Calculated properties

compound  space group  system  experimental value  theory  remark  result
ZrCl4  P2/c  applied [001]–[010] shear of +2.4%  -  DFT (LDA)  doubtful  harmonic average of the effective mass of holes over crystal directions 1.436 mₑ
Th3Pb2  P4/mbm  -  -  SevenNet-l3i5 (machine-learned potential)  -  enthalpy of formation -0.27 eV per atom
FeCoB  Fmmm  -  -  DFT-PBE  -  enthalpy of formation -0.27 eV per atom
Mo2S3Se  P21/m  +0.5% uniaxial deformation along [010]  Mo2S3Se (alloy, P63/mmc): optical gap = 1.79 eV (1 layer, photoluminescence)  PBE0@PBE  -  calculated E_gap 1.85 eV
Ba3Ga3Si2NbO14  P321  -  -  DFT-PBEsol  -  harmonic average of the effective mass of holes over crystal directions 3.074 mₑ
Fe4SnGe7  Amm2  biaxial ε_∥ = -1%, (100) plane  -  DFT-PBEsol  -  DOS near E_F (about ±0.4 eV) 0.577 states/eV per atom; spin polarization around the Fermi energy -32.01 %; maximum spin magnetic moment on a single atom 1.158 Bohr magnetons; strain-induced change in total energy 2.858 meV/atom; mean biaxial stress (tension positive) -2.889 GPa
HfNbSi2  Pmmm  -  -  DFT-PBEsol  -  average volume per atom 16.2 Å³/atom
BaCaTi2O6  P4/mmm  +2.25% uniaxial deformation along [100]  -  DFT-PBEsol  -  c-axis lattice parameter 7.780 angstrom; mass per unit volume 5.052 g/cm³; average nearest-neighbor distance 2.102 angstrom; min. Ca–1NN distance 2.667 angstrom; maximum first-shell Ca–neighbour separation r_max 2.793 angstrom; average transverse strain -0.553 %
Co4GeSi3  R3  +2% uniaxial deformation along [11-20]  -  DFT-r2SCAN  -  c-axis lattice parameter 7.673 angstrom; mass per unit volume 7.418 g/cm³; average nearest-neighbor distance 2.308 angstrom; min. Ge–1NN distance 2.335 angstrom; maximum first-shell Ge–neighbour separation r_max 2.806 angstrom; average transverse strain -0.530 %
HfSnO4  Cmmm  +1% uniaxial deformation along [001]  -  DFT-PBE  -  calculated lowest direct band-gap energy E_dir 2.104 eV
Te  Pm-3m  biaxial ε_∥ = +1%, (001) plane  -  rSCAN  doubtful  strain-induced change in total energy 1.937 meV/atom
WMoTe4  -  sheet, -0.8% biaxial strain in its plane  -  DFT-r2SCAN  -  average nearest-neighbor distance 2.722 angstrom; geometric thickness (center to center of the outermost atoms) 3.608 angstrom; min. W–1NN distance 2.721 angstrom; maximum first-shell W–neighbour separation r_max 2.724 angstrom
Hg2As3I  C2/c  -  -  PET-MAD-S 1.6 (machine-learned potential)  -  enthalpy of formation -0.16 eV per atom
LiWRu2  Fm-3m  -  -  DFT-PBE  -  average volume per atom 13.8 Å³/atom
Hf2VNiSi4  Pm  -  -  DFT-PBEsol  -  DOS near E_F (about ±0.2 eV) 0.487 states/eV per atom
Sn3SiGe4  R3  biaxial ε_∥ = -1%, (0001) plane  -  revTPSS  -  calculated E_gap 0.00 eV
In5GaN6  P3m1  -1% uniaxial deformation along [0001]  -  PET-MAD-S 1.6 (machine-learned potential)  -  average volume per atom 14.8 Å³/atom
wurtzite AlN  -  -  band gap = 6.2 eV (2H, 300 K)  MS2  -  calculated lowest direct band-gap energy E_dir 4.382 eV
BaCaSn2O6  P4/mmm  -  -  DFT-PBEsol  -  average volume per atom 13.5 Å³/atom
SnSiGe2  P2  -  -  DFT-PBEsol  -  DOS near E_F (about ±0.2 eV) 0.398 states/eV per atom; mean magnitude of the group velocity on the Fermi surface 10.52 10⁵ m/s
PbHfO3  Pm-3m  on the lattice of PbTiO3  -  DFT-r2SCAN  -  elastic tensor component C44 89.11 GPa; Poisson's ratio (Voigt–Reuss–Hill average) 0.318; polycrystalline longitudinal sound velocity 6.465 km/s; polycrystalline transverse sound velocity 3.338 km/s; θ_D^el 482.9 K
MoGeSi  Cmcm  +2.25% shear strain between [100] and [010]  -  DFT-PBE  -  average nearest-neighbor distance 2.637 angstrom; min. Ge–1NN distance 2.635 angstrom; maximum first-shell Ge–neighbour separation r_max 2.753 angstrom
Ti2ZrN3  I4/mmm  in the unit cell of Hf2ZrN3  -  DFT-PBE  -  DOS near E_F (about ±0.2 eV) 0.429 states/eV per atom
Pb3SnSe4  P4/mmm  +2.4% uniaxial strain along [110]  -  DFT-PBE  -  average transverse strain -0.138 %